DFT results

- Bi2 O2 Te1 [I4/mmm]: CHGNet 0.3.0 (machine-learned potential) (remark: without LO-TO splitting) top optical phonon 326 cm-1
- Br1 Cl1 N2 Ti2 [Pmm2]: PBE+D3(BJ) (remark: without LO-TO splitting) top optical phonon 646 cm-1
- Ru1 Ta1 Zn2 [Fm-3m]: PBEsol (remark: without LO-TO splitting) top optical phonon 245 cm-1
- Cd3 Hg1 S2 Se2 [Pmm2]: PET-MAD-S 1.6+D3(BJ) (machine-learned potential) (remark: without LO-TO splitting) top optical phonon 268 cm-1
- Co1 Mn1 Ni6 [P4/mmm]: PET-OMat-S (machine-learned potential) (remark: without LO-TO splitting) top optical phonon 279 cm-1
- Cd1 Hg1 Te3 Zn1 [P3m1], -1.2% (0001) biaxial strain: PET-MAD-S 1.6 (machine-learned potential) (remark: without LO-TO splitting) top optical phonon 183 cm-1
- Ga8Se5S3 [P3m1]: PET-OMat-S+D3(BJ) (machine-learned potential) (remark: without LO-TO splitting) top optical phonon 326 cm-1
- rhombohedral RbGeI3: PBEsol (remark: without LO-TO splitting) top optical phonon 84 cm-1
- N1 Zr3 [R-3c]: MACE-MPA-0 (machine-learned potential) (remark: without LO-TO splitting) top optical phonon 471 cm-1
- Mg1 Te3 Zn2 [Imm2], +1% (001) biaxial strain: PBEsol (remark: without LO-TO splitting) top optical phonon 255 cm-1
- Mo2 S9 W1 [P-3m1]: PET-MAD-S 1.6 (machine-learned potential) (remark: without LO-TO splitting) top optical phonon 473 cm-1
- KLuS2 [R-3m], +1.5% biaxial strain in the (10-10) plane: PBEsol (remark: without LO-TO splitting) top optical phonon 276 cm-1; vs measured: unstrained KLuS2 (R-3m): highest zone-centre phonon 287 cm⁻¹ (single crystal, 300 K, Raman)
- LiIn [Fd-3m], on the lattice of LiCd: PBE (remark: without LO-TO splitting) top optical phonon 294 cm-1
- C1 N1 Ru1 W1 [Pmm2]: SevenNet-l3i5 (machine-learned potential) (remark: without LO-TO splitting) top optical phonon 656 cm-1
- Pd3Ag [I4/mmm]: PBE (remark: without LO-TO splitting) top optical phonon 199 cm-1
- ordered Si0.5Ge0.5 [Pmma], uniaxial strain ∥ [001]: -2.4%: PET-MAD-S 1.6 (machine-learned potential) (remark: without LO-TO splitting) top optical phonon 488 cm-1; vs measured: Si0.5Ge0.5 (diamond-type random alloy, Fd-3m): highest zone-centre phonon 490 cm⁻¹ (film, 300 K, Raman scattering)